Simulation summary

At the revPBE+D3 level, lawrencite (FeCl2) (space group R-3m) (remark: D3 may have made this false) shows a spin moment of Fe of 3.48 μB. In the lab, it shows an ordered moment of 4.4 μB (hexagonal, for Fe, neutron diffraction).
At the AM05 level, FeSb2O4 (space group P42/mbc) shows a spin moment of Fe of 3.29 μB. Measurements on it find an ordered moment of 3.8 μB (for Fe, roughly, at 4.2 K, by neutron diffraction, on a powder).
At the r2SCANh level, NdFeO3 (space group Pnma) (remark: 4f moments left out) shows a spin moment of Fe of 3.93 μB. Experimentally, it has an ordered moment of 4.57 μB (for Fe, 43 K, neutron powder diffraction).
At the B3LYP level, chalcopyrite FeAgSe2 (space group No. 122) shows a spin moment of Fe of 3.64 μB.